crystal, symmetry, system, functional, result, observed
SnPt3Te8, P-3m1, -, MACE-MPA-0 (machine-learned potential), volume 27.0 Å3/atom, -
NbWSe4, Pm, -, rVV10, volume 22.0 Å3/atom, -
Ba3Mn2FeO9, P3m1, +1.5% biaxial strain parallel to (0001), r²SCAN, volume 12.5 Å3/atom, -
WCu3, Pmmn, lattice fixed to that of WNi3, HSE06, electronic density of states near the Fermi level (within about 0.4 eV) 0.473 states/eV per atom, -
BaSr3Zr4O12, P-42m, -, PBEsol, electron band mass 0.67 m_0, -
Cr3MnSe8, R-3m, -4.5% biaxial strain parallel to (0001), HSE06, computed VBM–CBM gap 0.00 eV, -
Cd3BeS2Te2, Pm, +1.5% biaxial strain parallel to (001), PET-OMat-S (machine-learned potential), volume 28.1 Å3/atom, -
TaVPd, P4mm, -, SG4, electronic density of states near the Fermi level (within about 0.2 eV) 0.917 states/eV per atom, -
Fe4Pd3Ni, I4/mmm, -, vdW-DF-cx, magnetization M 1.63 μB per atom, -
D019 Fe3Ga, P63/mmc, -2% uniaxial strain along [0001], LDA, electronic density of states near the Fermi level (within about 0.2 eV) 0.864 states/eV per atom; electron spin polarization in an energy window around E_F 23.22 %; largest on-site spin moment 1.960 μ_B; energy relative to the unstrained structure 4.320 meV per atom; σ_uniaxial (tensile > 0) -6.465 GPa, unstrained Fe3Ga (Fm-3m): ordered moment 2.5 μB (for Fe)
LuZn2SbO6, R3, -, PBEsol, elastic constant C13 109.3 GPa; elastic constant C33 220.6 GPa; elastic constant C44 70.34 GPa; VRH Poisson's ratio 0.315; longitudinal sound velocity v_l (polycrystalline) 5.881 km s⁻¹; transverse sound velocity v_t of the polycrystalline aggregate 3.054 km s⁻¹, -
Y3TaO7, Cmcm, sheared by +6.75% between the [001] and [100] axes, GW (G0W0@r2SCAN), "computed direct gap E_g,dir 5.402 eV", -